First-principles data

Be2Zn2TeSe3 (Pm) | M06 | calculated E_gap: 3.12 eV
CsHgF (P4/nmm) | hybrid DFT (HSE06) (remark: doubtful: it relaxed to a cell whose proportions differ from the given one's by over 8%) | calculated E_gap: 2.78 eV
AgCu2AsS4 (I-42m) | HLE17 | calculated E_gap: 0.62 eV
MgAg2SiSe4 (I-4), in the MgAg2SiS4 lattice | DD-RSH-CAM | calculated E_gap: 3.14 eV
PtV2S4Se2 (C2/m) | DFT (LDA) | calculated E_gap: 0.00 eV
CdI2-type SiS2 | DFT (LDA) | calculated E_gap: 1.20 eV
VAu3 (I4/mmm) | optPBE-vdW (remark: not the ground state) | calculated E_gap: 0.00 eV
RbNbS2 (P-6m2) | HSE03 | calculated E_gap: 1.03 eV
Ba3Sr5Si16 (Pm) | DFT (LDA) | calculated E_gap: 0.66 eV
ordered Al0.75Ga0.25N (P63mc) | GW (G₀W₀@HSE06) | calculated E_gap: 5.60 eV; vs measured: Al0.75Ga0.25N (alloy, P63mc): band gap = 5.2 eV (film, doped, 295 K, photoluminescence)
CaHfNi2 (P4/mmm) | hybrid DFT (HSE06) | calculated E_gap: 0.00 eV
chalcopyrite CuInSe2 (I-42d) | hybrid DFT (HSE06) | calculated E_gap: 0.77 eV; vs measured: band gap = 0.99 eV (chalcopyrite)
2H-ScCuO2, under uniaxial strain of +1% in the [0001] direction | hybrid DFT (HSE06) | calculated E_gap: 3.67 eV; vs measured: unstrained ScCuO2 (phase not stated): optical gap = 3.3 eV
Ba3Pb2SnS6 (C2) | hybrid DFT (HSE06) | calculated E_gap: 2.57 eV
Ti2W (I4/mmm), (001) in-plane biaxial strain of +3% | DFT (LDA) | calculated E_gap: 0.00 eV
Ti3NbN4 (I4/mmm) | mBEEF | calculated E_gap: 0.00 eV
SrIrGe2 (R-3m), in the SrNiGe2 lattice | BEEF-vdW | calculated E_gap: 0.00 eV
Al2O3 (Pbcn) | r2SCAN+SOC | calculated E_gap: 6.56 eV; vs measured: Al2O3 (phase not stated): band gap = 8.8 eV (approximate)
IrCu7 (Fm-3m) | WC | calculated E_gap: 0.00 eV
LiIn2BiS2 (I-4m2) | HSE12 | calculated E_gap: 0.00 eV
MoW3 (Immm), +2% biaxial strain in the (010) plane | HSEsol | calculated E_gap: 0.00 eV
HfTaCu (P4/nmm) | DFT (LDA) | calculated E_gap: 0.00 eV
KSbTe2 (P4mm) | hybrid DFT (HSE06) | calculated E_gap: 0.50 eV
HBr phase III | GW (G₀W₀@PBE) | calculated E_gap: 7.50 eV